[GGA-PBEsol] B3 Ca5 F1 O9 (Cm), uniaxial strain ε = -1.5% along [010]: volume per atom = 12 Å³ per atom; vs observed: unstrained B3 Ca5 F1 O9 (Cm): volume 12.59 Å³/atom (diffraction)